First-principles data

LaY2Ga (Pmm2) was studied in PBEsol (remark: without LO-TO splitting), where its highest zone-center phonon frequency equals 167 cm-1.
Within r2SCAN, Hf2TiCoV4Ge4 (Amm2) (at p = 10 GPa) (remark: without LO-TO splitting) is found to have a highest zone-center phonon frequency of 363 cm-1.
Within r2SCAN, Cu3In (I4/mmm) (remark: without LO-TO splitting) is found to have a highest zone-center phonon frequency of 211 cm-1.
Bi2O2Se (I4/mmm) was studied in PBEsol (remark: without LO-TO splitting), where its highest zone-center phonon frequency equals 431 cm-1.
TiIr (Cmmm) was studied in MACE-MPA-0 (machine-learned potential) (remark: without LO-TO splitting), where its highest zone-center phonon frequency equals 281 cm-1.
GaSb-I (at p = 4.5 GPa) was studied in vdW-DF3-opt2 (remark: without LO-TO splitting), where its highest zone-center phonon frequency equals 238 cm-1. Experimentally, GaSb (zinc blende, F-43m) at ambient pressure has a highest zone-centre phonon of 225.6 cm⁻¹ (Raman scattering).
Sn2PbSi (C2) was studied in PET-MAD-S 1.6 (machine-learned potential) (remark: without LO-TO splitting), where its highest zone-center phonon frequency equals 412 cm-1.
ScAuO2 (R-3m) was studied in MACE-MPA-0+D3(BJ) (machine-learned potential) (remark: without LO-TO splitting), where its highest zone-center phonon frequency equals 583 cm-1.
Within r2SCAN, Ta3Mo3Pt2 (R32) (remark: without LO-TO splitting) is found to have a highest zone-center phonon frequency of 263 cm-1.
Within PBEsol, InPO4 (Cmmm) (remark: without LO-TO splitting) is found to have a highest zone-center phonon frequency of 849 cm-1.
Within rev-vdW-DF2, Rb2TaSBr5 (I4mm) (remark: without LO-TO splitting) is found to have a highest zone-center phonon frequency of 465 cm-1.
Zr2C (P-3m1) was studied in PBEsol (remark: without LO-TO splitting), where its highest zone-center phonon frequency equals 561 cm-1.
Within r2SCAN, InGa5NPSb4 (Pmm2) (remark: without LO-TO splitting) is found to have a highest zone-center phonon frequency of 578 cm-1.
Mg3ZnSe4 (I-42m) was studied in r2SCAN (remark: without LO-TO splitting), where its highest zone-center phonon frequency equals 309 cm-1.
Within r2SCAN, Ba4N2HCl (R-3m) (remark: without LO-TO splitting) is found to have a highest zone-center phonon frequency of 734 cm-1.
Ta5Ru (Cmmm) was studied in PBEsol (remark: without LO-TO splitting), where its highest zone-center phonon frequency equals 201 cm-1.
Within HSE06, CuSc2O (R3m) ((0001) biaxial strain, ε = -3%) (remark: without LO-TO splitting) is found to have a highest zone-center phonon frequency of 391 cm-1.
ZnY2O4 (Fd-3m) was studied in MACE-MPA-0 (machine-learned potential) (remark: without LO-TO splitting), where its highest zone-center phonon frequency equals 542 cm-1.
TiPt4Al3 (I4/mmm) (at the lattice parameters of TiRu4Al3) was studied in MACE-MPA-0 (machine-learned potential) (remark: without LO-TO splitting), where its highest zone-center phonon frequency equals 367 cm-1.
FeCo5 (P-62m) was studied in PBEsol (remark: without LO-TO splitting), where its highest zone-center phonon frequency equals 273 cm-1.
InGaO3 (Cmc21) (+1.5% [100] uniaxial strain, lateral dimensions fixed) was studied in HSE06+D3(BJ) (remark: without LO-TO splitting), where its highest zone-center phonon frequency equals 732 cm-1.
Cd2MgSTe2 (P3m1) was studied in PET-OMat-S (machine-learned potential) (remark: without LO-TO splitting), where its highest zone-center phonon frequency equals 273 cm-1.
ordered Cd0.2Hg0.8Te (Imm2) was studied in Stillinger-Weber (force field) (remark: without LO-TO splitting), where its highest zone-center phonon frequency equals 192 cm-1. Experiment gives Cd0.2Hg0.8Te (alloy, F-43m) a highest zone-centre phonon of 152 cm⁻¹ (film, 300 K, far-infrared reflectivity).
Cu2P (Fm-3m) was studied in SG4 (remark: without LO-TO splitting), where its highest zone-center phonon frequency equals 299 cm-1.